DFT results

- orthorhombic MgHg4STe4 (space group Imm2, No. 44): optPBE-vdW cell volume per atom 34.3 Å³ per atom
- rhombohedral K2BaSnI6 (space group R3, No. 146), at 1 GPa: PET-OMat-S+D3(BJ) (machine-learned potential) cell volume per atom 44.4 Å³ per atom
- C22H16N2 (space group P21/c): r2SCAN+D3(BJ) cell volume per atom 9.8 Å³ per atom [lab value: volume = 10.29 Å³/atom (120 K, diffraction)]
- monoclinic Nb2BiN6 (space group C2/m, No. 12): MACE-MPA-0 (machine-learned potential) (remark: doubtful: it relaxed to a cell whose proportions differ from the given one's by over 8%) cell volume per atom 14.0 Å³ per atom
- triclinic C7H5NO5 (space group P-1, No. 2), -0.75% biaxial strain in the (001) plane: PET-OMat-S+D3(BJ) (machine-learned potential) cell volume per atom 9.7 Å³ per atom [lab value: unstrained C7H5NO5 (P-1): volume = 9.91 Å³/atom (120 K, diffraction)]
- tetragonal CoPt2Ni3Si6 (space group P4mm, No. 99): r²SCAN cell volume per atom 12.5 Å³ per atom
- monoclinic BaBiO3 (space group C2/m, No. 12): r²SCAN cell volume per atom 16.6 Å³ per atom [lab value: volume = 16.42 Å³/atom (diffraction)]
- V4Mn3Ru (space group Pmmm): MS-PBEl cell volume per atom 12.2 Å³ per atom
- cubic TaFe2 (space group Fd-3m, No. 227): PET-OMat-S (machine-learned potential) cell volume per atom 13.1 Å³ per atom
- Ru3Ni (space group P4/mmm): GGA-PBEsol cell volume per atom 12.7 Å³ per atom
- Hf2Ta2S5Se3 (space group P3m1), at 1.5 GPa: rev-vdW-DF2 cell volume per atom 20.7 Å³ per atom
- tetragonal Mn3P (space group I-4, No. 82): r²SCAN (remark: doubtful) cell volume per atom 12.9 Å³ per atom [lab value: volume = 12.13 Å³/atom (diffraction)]
- tetragonal Ru3Co2 (space group I4/mmm, No. 139), +1.2% uniaxial strain along [001]: PET-OMat-S (machine-learned potential) cell volume per atom 12.7 Å³ per atom
- cubic Co2AlGe (space group Fm-3m, No. 225): PET-OMat-S (machine-learned potential) cell volume per atom 11.9 Å³ per atom
- tetragonal Zr2WSi2 (space group P4/mbm, No. 127), +1.6% biaxial strain in the (001) plane: MACE-MPA-0 (machine-learned potential) cell volume per atom 17.2 Å³ per atom
- CsMg2Cd2As3 (space group Pmmm): GGA-PBEsol cell volume per atom 26.6 Å³ per atom